Simulation summary

Crystal; Space group; Case; Functional; Average volume per atom [Å^3/atom]; measured
NbOClBr2; C2; uniaxially strained by -1.6% along [100]; HSE06+D3(BJ); 24; -
MgNbVO2F8; Cm; -; PET-OMat-S+D3(BJ) (machine-learned potential); 15; -
MoPt5; P-62m; -; r²SCAN+SOC; 15; -
Ba3MgN2O; P4/mmm; -; PBEsol; 22; -
K3In2Br5; I4/mmm; -; r²SCAN+SOC; 36; -
Li2CdSnS3Se; Cm; -; HSE06; 24; -
Y3Zn2In; P4/mmm; -; PBEsol; 23; -
Ba2Pd3Ga; Pmm2; -; PBEsol; 25; -
NbBSe; R-3m; +1.5% uniaxial strain along [1-100]; rVV10; 16; -
LiCdAs; R-3m; -; r²SCAN+rVV10; 21; -
FrRbAg2Te2; P-3m1; -; r²SCAN+SOC; 37; -
KSi; P3m1; -; rev-vdW-DF2; 34; KSi (P-43n): volume = 31.40 Å³/atom (293 K, diffraction)
ordered Cd0.5Hg0.25Zn0.25Te; P-4m2; -; PET-MAD-S 1.6 (machine-learned potential); 34; -
CBiO3; R-3m; -; r²SCAN+D3(BJ)-ATM; 14; -
CaCuTeF; P4/nmm; -1.5% (001) biaxial strain; vdW-DF3-opt2; 18; -
Ti3GaC; Cmcm; -0.8% uniaxial strain along [001]; HSE06; 14; -
Cs2MgH4; I4/mmm; uniaxially strained by +0.8% along [100]; LDA; 18; unstrained Cs2MgH4 (Pnma): volume = 23.59 Å³/atom (diffraction)
RbKPo; I-4m2; -; r2SCAN; 52; -
Sr2Mg2HfScPt4; C222; -; r2SCAN; 22; -
SrCa5O6; C2/m; -1% biaxial strain in the (001) plane; r2SCAN; 14; -
La2GaAl2Ge; P-6m2; -0.5% (0001) biaxial strain; mBEEF; 24; -
Al3PSb2; I-4m2; pressure: 1.5 GPa; PET-OMat-S (machine-learned potential); 26; -
Y2Si2O7; P21/m; -; PBEsol; 13; volume = 12.79 Å³/atom (diffraction)
ZnSiN2; I-42d; +3% (110) biaxial strain; PBEsol; 11; -
Ba4Zr3PbO12; Im-3m; uniaxially strained by +1.6% along [111]; HSE06; 15; -
ordered Na0.5Rb0.5BiSe2; C2; -; r2SCAN; 33; -
Co3Si; P63/mmc; uniaxially strained by -2.4% along [0001]; PET-MAD-S 1.6 (machine-learned potential); 10; -
CoAl2Cu; P4/mmm; -; r²SCAN+rVV10; 12; -
MgYLu2O; P4/mmm; -; SCAN; 21; -
RhCo2Al4; R-3m; -; vdW-DF2; 15; -
ordered KLi2P0.5Sb0.5; Pmm2; -; HSE06; 25; -
NbV2Al3; C2/m; -; rev-vdW-DF2; 15; -